DFT results

Compound  Space group  Case  Method  Result  experiment
CeThC  P4/nmm  -  r2SCAN meta-GGA  largest atomic moment 0.89 μB; magnetisation 0.00 T; size of the spin polarisation at Fermi level 0.0 %; lead of parallel spins over the best other order -93.5 meV per magnetic atom  -
triclinic Nb₂V₂O₇F₅  No. 1  -  r²SCAN+rVV10  formation energy -2.94 eV/atom  -
perovskite CsCdF₃  -  -  r2SCAN meta-GGA  computed least direct gap 5.36 eV  -
Ag2FeCl4  I-42m  -  r²SCAN+U+rVV10  formation energy -0.78 eV/atom  -
BaOs2Ge2  I4/mmm  -  r2SCAN meta-GGA  shear modulus 51 GPa; Young's modulus 123 GPa  -
U2Ag9Al8  R-3m  -  DFT (PBE)  largest atomic moment 2.58 μB; magnetisation 0.00 T; size of the spin polarisation at Fermi level 0.0 %; lead of parallel spins over the best other order -33 meV per magnetic atom  -
hexagonal BaSrTc₂O₆  No. 194  -  HSE06 hybrid DFT  volume 13.4 Å³/atom  -
orthorhombic NaCrVO₄  No. 36  -  r²SCAN+U  computed least direct gap 1.82 eV  -
hexagonal NaAg(CN)₂  No. 194  -  r2SCAN meta-GGA  magnetic moment 0.00 μB/atom  -
CrClF2  I41/amd  transition: Néel  r²SCAN+U fit to orders  Curie-Weiss temperature by the fit to orders -46 K; magnon bandwidth by the fit to orders 26 meV; magnon speed by the fit to orders 5.8 km/s  -
monoclinic Hf₂Ti₃S₂  No. 15  -  r2SCAN meta-GGA  density 8.19 g/cm³; energy above competing phases 100 meV/atom; cohesive energy 5.61 eV/atom; states at Fermi level 0.75 per eV per atom  -
monoclinic Fe₂VS₄  No. 7  -  r²SCAN+rVV10  largest atomic moment 3.42 μB; magnetisation 0.00 T  -
tetragonal Na₃Hg₂  No. 136  -  r2SCAN meta-GGA  volume 27.5 Å³/atom  volume 28.31 Å³/atom (diffraction)
orthorhombic CsLuBiF₇  No. 63  -  r2SCAN meta-GGA  density 5.91 g/cm³; energy above competing phases 14 meV/atom; cohesive energy 4.76 eV/atom  -
anatase HfO₂  -  -  r²SCANh  computed band gap 5.93 eV  HfO2 (phase not stated): band gap 5.5 eV (bulk)
monoclinic Y₃BiS₆  No. 11  -  r²SCAN+D4  formation energy -1.87 eV/atom  -
hexagonal Mg₂Pd₃Zn₂Pb  No. 194  spin polarization neglected  r2SCAN meta-GGA  formation energy -0.40 eV/atom  -
Na4Au2O  I4/mmm  -  HSE06 hybrid DFT  computed least direct gap 1.95 eV  -
orthorhombic Lu₂MnPt₂  No. 65  -  r2SCAN meta-GGA  largest atomic moment 4.15 μB; magnetisation 0.00 T; size of the spin polarisation at Fermi level 0.0 %; lead of parallel spins over the best other order -27 meV per magnetic atom  -
orthorhombic MgNiAl₂  No. 63  -  r2SCAN meta-GGA  shear modulus 51 GPa; Young's modulus 129 GPa  -
monoclinic Na₂ZrSe₃  No. 12  -  HSE06 hybrid DFT  computed band gap 2.14 eV  -
hexagonal PbThCl₃F₃  No. 174  -  HSE06 hybrid DFT  formation energy -2.79 eV/atom  -
triclinic As₂TeSe₂  No. 1  -  r²SCAN+D4  volume 28.9 Å³/atom  -
Li3InBr6  C2/m  -  HSEsol  computed least direct gap 3.66 eV; density 4.08 g/cm³; energy above competing phases 26 meV/atom  -